r2SCAN+D4 run on Lu₂SbS₃Br₃ in P2₁/m finished: ρ_calc = 5.18 g/cm3, energy relative to the most stable decomposition products = 46 meV atom⁻¹
r²SCAN run on CsPdF₃ in P6₃/mmc (remark: the magnetic order is undecided) finished: magnetic moment per atom = 0.0 μ_B/atom
r2SCAN+U run on NaVCl₃ in P312 finished: average volume per atom = 22 Å³ per atom
r2SCANh run on tetragonal CsReO₄ in I4₁/a finished: magnetic moment per atom = 0.0 μ_B/atom
HSE run on Ca3La2N3 in I4/mmm finished: average volume per atom = 22 Å³ per atom
PBEsol+U+V run on YMo₃O₆ in R3, element: Mo finished: average linear-response Hubbard U = 4.53 eV, average metal–ligand intersite Hubbard V from linear response = 0.95 eV, d-projected weight at the valence-band maximum (VBM) within PBEsol+U+V = 61 %
HSE run on YbO in Fm3̄m finished: average volume per atom = 14 Å³ per atom [experiment: volume 14.35 Å³/atom (diffraction)]
r2SCAN+U+rVV10 run on FrCrF₄ in P6̄2m finished: maximum magnetic moment on an individual atom = 2.35 Bohr magnetons, spontaneous magnetization = 0.00 T, energy change from FM to the most stable non-FM ordering = -17 meV per magnetic atom